Simulation summary

Task: estimate the DFT-HSE06 result for Lu4Pd3PtBi4 (space group P-43m).
Answer: calculated band gap 0.00 eV

Task: estimate the GW (G₀W₀@PBEsol) result for TlPF6 (space group R-3m).
Answer: calculated band gap 9.52 eV

Q: What does PBEsol+DMFT give for Hf2ZrTiN4 (space group P-6m2)?
A: The calculated band gap is 0.00 eV.

Q: What does DFT-HSE06 give for SrAu2As2 (space group I4/mmm)?
A: The calculated band gap is 0.00 eV.

Q: What does DFT-HSE06 give for Nb6IrAl (space group Pm-3) (in the W6IrAl lattice)?
A: The calculated band gap is 0.00 eV.

Task: estimate the RS-DDH+SOC result for CaHfGeO5 (space group C2/c) (+3% biaxial strain parallel to (001)).
Answer: calculated band gap 6.35 eV

Task: estimate the DFT-HSE06 result for GaAlB2P4 (space group Amm2).
Answer: calculated band gap 1.48 eV

Q: What does DFT-HSE06 give for CaCu4In (space group F-43m) (-1.5% strain applied along the [001] axis)?
A: The calculated band gap is 0.00 eV.

Task: estimate the GW (G₀W₀@HSE06) result for PbTi2O5 (space group Pmmn).
Answer: calculated band gap 4.84 eV

Q: What does HSEsol give for Rh2In2Sn (space group P-3m1) (biaxially strained by +3% in the (0001) plane, cell otherwise fixed)?
A: The calculated band gap is 0.00 eV.

Q: What does PBE0 give for ordered Ge0.5Si0.5C (space group P-4m2) (biaxially strained by +2.4% in the (001) plane, cell otherwise fixed)?
A: The calculated band gap is 3.33 eV.

When unstrained Si3N4 (amorphous) is measured, the band gap is 5.0 eV (stoichiometric).
Task: estimate the r²SCANh result for β-Si3N4 (-2.25% [11-20] uniaxial strain, lateral dimensions fixed).
Answer: calculated band gap 5.67 eV

Task: estimate the r²SCAN+D3(BJ) result for Mg2AuAlTe4 (space group I-42m).
Answer: calculated band gap 1.68 eV

Task: estimate the DFT-HSE06 result for Ge2ZrTiO8 (space group Imm2).
Answer: calculated band gap 3.43 eV

Task: estimate the DFT-r2SCAN result for Hf4CF3 (space group Pm-3m).
Answer: calculated band gap 0.00 eV

In the lab, Si0.5Ge0.5 (alloy, amorphous) shows an optical gap of 1.43 eV (film, hydrogenated a-Si,Ge:H, about 50 at.% Ge, magnetron sputtered, Tauc plot).
Task: estimate the DFT-HSE06 result for ordered Si0.5Ge0.5 (space group P-6m2) (at 6 GPa).
Answer: calculated band gap 0.87 eV

Q: What does HSE06+D3(BJ) give for Sn2SSe3 (space group C2/m)?
A: The calculated band gap is 0.99 eV.

Experiment gives LiO (P63/mmc) an optical gap of 3.0 eV (powder, 295 K, UV/Vis diffuse reflectance).
Q: What does r²SCAN0 give for LiO (space group P-6m2)?
A: The calculated band gap is 5.27 eV.

Task: estimate the DFT-HSE06 result for Ba2RuRhGe2 (space group P-4m2) (+0.5% strain applied along the [100] axis).
Answer: calculated band gap 0.00 eV

In the lab, unstrained Sr2CuO3 (single-chain cuprate, Immm) shows a band gap of 1.5 eV.
Q: What does DFT-PBEsol give for Sr2CuO3 (space group Immm) (-2% uniaxial strain along [001])?
A: The calculated band gap is 0.00 eV.

Task: estimate the vdW-DF3-opt2 result for CuGaAl (space group F-43m).
Answer: calculated band gap 0.00 eV

Q: What does DFT-HSE06 give for LuCuO2 (space group P6_3/mmc) (-1.5% biaxial strain parallel to (10-10))?
A: The calculated band gap is 3.90 eV.

Experimentally, unstrained PdPb2 (C16, I4/mcm) has a band gap of 0 eV (a metal, no gap).
Task: estimate the r²SCAN+SOC result for PdPb2 (space group I4/mcm) (in the PdIn2 lattice).
Answer: calculated band gap 0.00 eV

Q: What does DFT-r2SCAN give for Rb4AlGa3Si2Ge2 (space group Imm2) (+2.4% strain applied along the [001] axis)?
A: The calculated band gap is 0.28 eV.

Q: What does EV93 give for Mo4Se3 (space group R-3m)?
A: The calculated band gap is 0.00 eV.

Task: estimate the DFT-HSE06 result for CaSnZnSb2 (space group Cmc2_1).
Answer: calculated band gap 0.00 eV

Q: What does DFT-r2SCAN give for MgCN2 (space group Pnma)?
A: The calculated band gap is 4.88 eV.

Q: What does DFT-PBEsol give for ordered Cd0.25Zn0.75Te (space group Pm) (in the MgZn3Te4 lattice)?
A: The calculated band gap is 0.98 eV.

When RuO2 (P42/mnm) is measured, the band gap is 0 eV (rutile, metallic, no gap).
Q: What does rVV10 give for RuO2 (space group P42/mnm)?
A: The calculated band gap is 0.00 eV.

Q: What does DFT-HSE06 give for MoRu2Co (space group P4/mmm)?
A: The calculated band gap is 0.00 eV.

Experimentally, SrCl2 (Fm-3m) has a band gap of 7.5 eV.
Q: What does PBEsol+D3 give for fluorite-type SrCl2 (space group Fm-3m)?
A: The calculated band gap is 5.10 eV.

Q: What does SG4 give for V4Ru6ZnIn (space group I4/mmm)?
A: The calculated band gap is 0.00 eV.